Calculated properties

| compound | symmetry | system | functional | theoretical VBM–CBM gap [eV] | lab value |
|---|---|---|---|---|---|
| Hf2PtS5Se | - | sheet, +1% uniaxial strain in its plane, at right angles to a shortest lattice vector | DFT-PBE | 1.09 | - |
| Na2KVF6 | Fm-3m | - | DFT-PBE | 0.00 | - |
| Al2GeSiO7 | Cm | - | HSE06@PBE | 5.31 | - |
| LiBiO3 | R-3c | on the lattice of LiNbO3 | PBE0@PBE | 3.18 | unstrained LiBiO3 (Pccn): band gap = 1.63 eV |
| Al5B2N7 | R3m | - | DFT (LDA) | 2.99 | - |
| CoPtNi6Si8 | Pm | - | optB86b-vdW | 0.00 | - |
| Mo3Sb7 | Im-3m | at 1 GPa | DFT-r2SCAN | 0.00 | - |
| 3C-GaP | - | - | HSEsol | 2.19 | band gap = 2.24 eV (300 K) |
| ordered Ta0.6Nb0.4C | Cm | lattice parameters set to Ta3Nb2N5 values | SCAN | 0.00 | - |
| HfNbCrN3 | P3m1 | +2% uniaxial deformation along [0001], cell otherwise fixed | DFT-PBEsol | 0.00 | - |
| Co3PdB2 | Fmm2 | +3% uniaxial strain parallel to [001] | DFT (LDA) | 0.00 | - |
| CaHfTa2O8 | P2 | -2.4% uniaxial strain along [001], other dimensions held | HSE06@PBE | 6.00 | - |
| CuGaPCl | I212121 | - | DFT-PBEsol | 0.70 | - |
| ScYO3 | R3c | - | DFT-PBE | 4.53 | ScYO3 (amorphous): band gap = 6.0 eV (film) |
| ordered Sn0.5Ge0.5Se | Pmc21 | -4.5% uniaxial strain parallel to [100] | GW (G₀W₀@PBEsol) | 0.73 | - |
| KScZr2O6 | Amm2 | - | HSE03 | 4.83 | - |
| BiSbS2I2 | Pmn21 | +1% uniaxial strain parallel to [100] | GW (G₀W₀@PBE) | 2.19 | - |
| ordered WS0.5Se1.5 | P-6m2 | - | DFT-PBE | 0.51 | - |
| Ni2Zn2SbAs | P4mm | - | DFT-r2SCAN | 0.00 | - |
| wurtzite MgSe | P63mc | - | GW (G₀W₀@PBE) | 4.05 | MgSe (zinc blende, F-43m): band gap = 4.05 eV (300 K) |
| Li2Pt7Pd7 | Cm | - | DFT-PBEsol | 0.00 | - |
| InAlO3 | R-3c | on the lattice of LaAlO3 | HSE06@PBE | 2.85 | - |
| TaSi3Ge4 | Amm2 | - | LAK | 0.00 | - |
| ordered Sn0.25Si0.25Ge0.5 | P-4m2 | - | optB88-vdW | 0.00 | - |
| low kalsilite (KAlSiO4) | - | (0001) biaxial strain, ε = +2% | HSE06@PBE | 6.15 | - |
| 4H-ZnS | - | starting from P63mc structure 1 | DFT-HSE06 | 3.44 | band gap = 3.85 eV (4H) |
| WS2 | P63/mmc | - | GW (G₀W₀@PBEsol) | 1.34 | band gap = 1.4 eV (layered van der Waals crystal, 300 K, ionic liquid-gated ambipolar transistor transfer curves) |
| ScSnSbSe4 | - | nanosheet | DFT-HSE06 | 1.05 | - |
| AuSbSn2O6 | Pmm2 | - | HSE06@PBE | 1.48 | - |
| Ti3NbCo12 | Cmmm | P = 10 GPa | WC | 0.00 | - |
| Pb3HfTi2O9 | P-3m1 | - | PW91 | 2.13 | - |
| Hf2ZrC3 | I4/mmm | lattice parameters set to Hf2TaC3 values | DFT-PBE | 0.00 | - |